Computed values

tetragonal yttrium dicarbide (space group I4/mmm, #139), +1% (001) biaxial strain by rSCAN → volume 14 Å³ per atom; vs experiment: unstrained YC2 (I4/mmm): volume = 13.95 Å³/atom (diffraction)
Nb$_{2}$Ru (space group P4/mmm, #123) by LDA → volume 16 Å³ per atom
AgIn (space group Amm2, #38) by PBEsol → volume 21 Å³ per atom
Li3YAs2 (space group P-3m1) by PBEsol → volume 17 Å³ per atom
VIrSi (space group F$\bar{4}$3m, #216) by LDA → volume 15 Å³ per atom
WSSe (space group R3m, #160), +1.5% (0001) biaxial strain by r2SCAN+D3(BJ) → volume 20 Å³ per atom
Rb2SrCdAs2 (space group P-4m2) by PBEsol → volume 33 Å³ per atom
MgSbS2I (space group C2/m) by PET-OMat-S (machine-learned potential) → volume 26 Å³ per atom